At the PET-OMat-S (machine-learned potential) level, VFeSc2O6 (R3) (-2.4% biaxial strain in the (0001) plane, other dimensions held) shows an energy relative to the unstrained structure of 19.37 meV/atom and a direction-averaged in-plane stress σ_ip (positive for tension) of -11.86 GPa.
According to r²SCAN+D3(BJ), C6H10O6 (C2) (at 6 GPa) has a mean atomic volume of 7.2 Å^3/atom. Experimentally, C6H10O6 (C2) at ambient pressure has a volume of 9.23 Å³/atom (296 K, diffraction).
According to DFT (r2SCAN), Fe2YCaO5 (P4/mmm) (on the lattice of BaYFe2O5) has an electronic DOS in a window of about ±0.2 eV centered on the Fermi energy of 0.193 states/eV per atom, a near-E_F spin polarization of -57.68 % and a max. atomic spin moment m_s of 3.782 μ_B.
According to MS1, PtCo4Ru2GeSi4 (I4mm) has a magnetic moment per atom of 0.28 Bohr magnetons per atom.
At the DFT (r2SCAN) level, CuPdAsO (P4/nmm) shows a calculated band gap of 0.00 eV.
At the PBEsol+DMFT level, GaNiAgSc (F-43m) shows a largest paramagnetic-state d-shell local moment at long times of 0.099 μ_B, a largest instantaneous d-shell magnetic moment of 0.997 μ_B and a m*/m_band of 1.199.
According to DFT (r2SCAN), V3TaTi2C4 (P-3m1) (at 16 GPa) has a lattice parameter a of 2.973 Å, a c-axis length of 14.15 Å, a D_calc of 7.322 g/cm^3, a mean nearest-neighbor separation of 2.029 Å, a shortest Ta–neighbor distance in the first coordination shell of 2.192 Å and a distance from Ta to its farthest first-shell neighbor of 2.192 Å.
According to DFT (r2SCAN), Rh2MgCa2 (Immm) has an electronic DOS in a window of about ±0.2 eV centered on the Fermi energy of 0.441 states/eV per atom, a Voigt–Reuss–Hill shear modulus of 29.97 GPa, a modulus of elasticity (Hill average) of 78.39 GPa, a Poisson's ratio ν_H in the Hill approximation of 0.308, a longitudinal wave velocity of the polycrystalline aggregate of 4.722 km s⁻¹ and a polycrystalline transverse sound velocity of 2.488 km s⁻¹.
At the DFT (r2SCAN) level, Cu3Cr (Pmmn) (-2% biaxial strain in the (001) plane) shows a magnetic moment per atom of 0.00 Bohr magnetons per atom.
According to HSE06+D3(BJ), C18H4Cl4N4S4 (P-1) (remark: doubtful: it includes the strain energy of another functional's geometry) has a heat of formation of 0.07 eV atom⁻¹.
At the hybrid DFT (HSE06) level, PbHgMg4Se4Te2 (Cm) (-1.5% biaxial strain in the (010) plane) shows a mean atomic volume of 30.3 Å^3/atom.
At the rev-vdW-DF2 level, MoVPtS6 (Cm) (at 1 GPa) shows an electronic DOS in a window of about ±0.2 eV centered on the Fermi energy of 0.334 states/eV per atom.
At the MACE-MPA-0 (machine-learned potential) level, Pb6MoW3O18 (R3) shows an incompressibility of 40 GPa.
According to hybrid DFT (HSE06), RhLi5O4 (C2/m) has a max. atomic spin moment m_s of 1.503 μ_B.
At the HISS level, SnTaSe2 (P6_3/mmc) (remark: without LO-TO splitting) shows a top zone-centre optical mode of 296 cm^-1.
At the hybrid DFT (HSE06) level, Li4UO5 (I4/m) shows a mean atomic volume of 9.9 Å^3/atom.